Simulation summary

Nb2MoSi6 in C222 by DFT-r2SCAN → a-axis lattice constant 4.716 Å, b 8.255 Å, lattice constant c 6.532 Å, density 5.881 g/cm³, mean distance to the closest neighbouring atom 2.551 Å, smallest first-neighbour distance of niobium 2.590 Å
orthorhombic Al3 As2 Ga1 P2 in Fmm2 by DFT-PBE → a-axis lattice constant 7.945 Å, b 7.947 Å, lattice constant c 11.24 Å, density 3.391 g/cm³, mean distance to the closest neighbouring atom 2.418 Å
CuAlO2 in R3m, at 1.5 GPa by DFT-PBE → a-axis lattice constant 3.124 Å, density 4.462 g/cm³, mean distance to the closest neighbouring atom 1.839 Å, average of the 4 shortest interatomic distances from the Al site 1.837 Å; vs lab value: CuAlO2 (rhombohedral, R-3m) at ambient pressure: density = 5.104 g/cm³ (X-ray)
tetragonal Al1 Cd3 in I4/mmm, at 8 GPa by DFT-PBE → a-axis lattice constant 4.245 Å, lattice constant c 8.447 Å, density 7.947 g/cm³, mean distance to the closest neighbouring atom 2.994 Å
monoclinic Nb1 O8 Ta1 V2 in Pm, +1% biaxial strain in the (001) plane by DFT-PBE → a-axis lattice constant 4.774 Å, b 3.065 Å, lattice constant c 9.362 Å, density 6.106 g/cm³, mean distance to the closest neighbouring atom 1.932 Å, smallest first-neighbour distance of tantalum 1.893 Å
cubic F7 Fe1 Tl4 in F-43m by PBE+U → a-axis lattice constant 10.63 Å
monoclinic Mo1 Ru1 Se2 Te2 in P2/m, at 2 GPa by DFT-PBE → a-axis lattice constant 5.519 Å, b 3.614 Å, lattice constant c 6.437 Å, density 7.902 g/cm³, mean distance to the closest neighbouring atom 2.554 Å, smallest first-neighbour distance of tellurium 2.603 Å
monoclinic Al2 As5 Ga4 P1 in Cm by DFT-PBEsol → a-axis lattice constant 20.67 Å, b 3.986 Å, lattice constant c 6.893 Å, density 4.577 g/cm³, mean distance to the closest neighbouring atom 2.423 Å, lattice parameter β (conventional cell) 109.4 deg
orthorhombic Cs4 S3 Si3 in Fmm2 by DFT-r2SCAN → a-axis lattice constant 8.566 Å, b 10.57 Å, lattice constant c 15.84 Å, density 3.298 g/cm³, mean distance to the closest neighbouring atom 2.761 Å
In3P2As in Pmm2 by DFT-r2SCAN → a-axis lattice constant 4.224 Å, b 12.68 Å, lattice constant c 5.965 Å, density 5.004 g/cm³, mean distance to the closest neighbouring atom 2.573 Å
orthorhombic Na2 Ni1 O3 Rb1 in Pmmn by PBE+U → a-axis lattice constant 6.051 Å, b 6.433 Å, lattice constant c 6.159 Å
tetragonal Ba2 Cu1 Se6 Te1 in I4/m by DFT-PBEsol → a-axis lattice constant 6.690 Å, lattice constant c 12.38 Å, density 5.633 g/cm³, mean distance to the closest neighbouring atom 2.695 Å
monoclinic BaSrTi2O6 (BST50) in Pm, at 3 GPa by DFT-PBEsol → a-axis lattice constant 3.927 Å, b 3.911 Å, lattice constant c 7.838 Å, density 5.748 g/cm³, mean distance to the closest neighbouring atom 2.068 Å, smallest first-neighbour distance of strontium 2.663 Å
orthorhombic Ga2 In2 Se1 Te3 in Fmm2 by DFT-PBE → a-axis lattice constant 6.714 Å, b 11.96 Å, lattice constant c 12.08 Å, density 5.689 g/cm³, mean distance to the closest neighbouring atom 2.770 Å, smallest first-neighbour distance of gallium 2.466 Å
kesterite-type copper zinc germanium selenide by DFT (LDA) → a-axis lattice constant 5.499 Å, lattice constant c 10.95 Å, density 5.828 g/cm³, mean distance to the closest neighbouring atom 2.359 Å, smallest first-neighbour distance of germanium 2.402 Å, d_max from Ge to its first coordination shell 2.402 Å; vs lab value: a = 5.61 Å (X-ray diffraction); Cu2ZnGeSe4 (stannite, I-42m): density = 5.48 g/cm³ (pycnometry)
orthorhombic C4 Si3 Sn1 in Amm2, -0.8% uniaxial strain along [100] by DFT-PBEsol → a-axis lattice constant 3.174 Å, b 6.416 Å, lattice constant c 9.102 Å, density 4.497 g/cm³, mean distance to the closest neighbouring atom 1.912 Å, smallest first-neighbour distance of tin 2.070 Å
trigonal Mo1 S3 Te1 W1 in P3m1, +3% biaxial strain in the (0001) plane by PBE+D3(BJ) → a-axis lattice constant 3.329 Å, lattice constant c 12.29 Å, density 7.087 g/cm³, mean distance to the closest neighbouring atom 2.482 Å, smallest first-neighbour distance of sulfur 2.425 Å, d_max from S to its first coordination shell 2.444 Å
orthorhombic Co2 Fe2 Mn1 Ni7 in Pmmm, -1% biaxial strain in the (001) plane by DFT-PBE → a-axis lattice constant 3.495 Å, b 3.555 Å, lattice constant c 10.71 Å, density 8.674 g/cm³, mean distance to the closest neighbouring atom 2.476 Å, smallest first-neighbour distance of iron 2.450 Å
hexagonal Co2 F9 Rb3 in P63/mmc by PBE+U → a-axis lattice constant 6.128 Å, lattice constant c 14.59 Å
orthorhombic Ni1 Pd1 Si2 in Pmc21 by DFT-PBE → a-axis lattice constant 3.391 Å, b 5.939 Å, lattice constant c 5.412 Å, density 6.742 g/cm³, mean distance to the closest neighbouring atom 2.350 Å
monoclinic C4 Ta3 W1 in C2/c, +0.8% uniaxial strain along [100] by DFT (LDA) → a-axis lattice constant 10.85 Å, b 6.228 Å, lattice constant c 5.375 Å, density 15.04 g/cm³, mean distance to the closest neighbouring atom 2.185 Å, smallest first-neighbour distance of tantalum 2.181 Å
monoclinic Cd1 O6 Zn5 in Cm, +1.6% biaxial strain in the (100) plane by DFT-PBE → a-axis lattice constant 17.15 Å, b 3.376 Å, lattice constant c 5.463 Å, density 5.620 g/cm³, mean distance to the closest neighbouring atom 2.019 Å, smallest first-neighbour distance of cadmium 2.179 Å
monoclinic Ag1 I4 Sc1 in P2/m by PBE+D3(BJ) → a-axis lattice constant 6.714 Å, b 4.142 Å, lattice constant c 7.346 Å, density 5.370 g/cm³, mean distance to the closest neighbouring atom 2.900 Å, lattice parameter β (conventional cell) 91.04 deg
CdSnPSb in R3m by DFT-PBEsol → a-axis lattice constant 4.359 Å, lattice constant c 21.47 Å, density 5.415 g/cm³, mean distance to the closest neighbouring atom 2.586 Å
orthorhombic Nb1 O6 Pb2 Sc1 in Pmm2, +0.5% uniaxial strain along [010] by DFT-r2SCAN → a-axis lattice constant 4.016 Å, b 8.128 Å, lattice constant c 4.271 Å, density 7.721 g/cm³, mean distance to the closest neighbouring atom 2.042 Å, smallest first-neighbour distance of oxygen 1.815 Å
GaAlAsSb in P3m1, +1% biaxial strain in the (0001) plane by DFT-PBEsol → a-axis lattice constant 4.202 Å, lattice constant c 6.835 Å, density 4.662 g/cm³, mean distance to the closest neighbouring atom 2.526 Å, smallest first-neighbour distance of aluminum 2.531 Å, d_max from Al to its first coordination shell 2.672 Å
orthorhombic Al1 Ga2 In2 Sb5 in Imm2, -3% biaxial strain in the (001) plane by DFT-PBE → a-axis lattice constant 4.387 Å, b 21.89 Å, lattice constant c 6.554 Å, density 5.303 g/cm³, mean distance to the closest neighbouring atom 2.701 Å, smallest first-neighbour distance of aluminum 2.671 Å
Ru3Ni3P4 in Pmm2, +1.6% uniaxial strain along [001] by DFT-PBE → a-axis lattice constant 3.166 Å, b 6.777 Å, lattice constant c 6.056 Å, density 7.709 g/cm³, mean distance to the closest neighbouring atom 2.256 Å, smallest first-neighbour distance of phosphorus 2.188 Å
HfPd5 in F-43m, at 10 GPa by DFT-PBE → a-axis lattice constant 7.212 Å, density 12.58 g/cm³, mean distance to the closest neighbouring atom 2.693 Å
Y2GeMoS8 in I-4m2, -2% biaxial strain in the (001) plane by DFT-PBEsol → a-axis lattice constant 8.725 Å, lattice constant c 7.429 Å, density 3.540 g/cm³, mean distance to the closest neighbouring atom 2.283 Å, smallest first-neighbour distance of molybdenum 2.166 Å, d_max from Mo to its first coordination shell 2.166 Å
monoclinic Mg1 O2 Zn1 in Cm by DFT-PBEsol → a-axis lattice constant 11.70 Å, b 3.268 Å, lattice constant c 5.609 Å, density 4.272 g/cm³, mean distance to the closest neighbouring atom 1.967 Å, lattice parameter β (conventional cell) 118.1 deg
hexagonal Ca1 Pd5 in P6/mmm by DFT-PBEsol → a-axis lattice constant 5.256 Å, lattice constant c 4.382 Å, density 9.062 g/cm³, mean distance to the closest neighbouring atom 2.708 Å, smallest first-neighbour distance of palladium 2.628 Å, d_max from Pd to its first coordination shell 2.665 Å; vs lab value: a = 5.147, c = 4.224 Å (diffraction)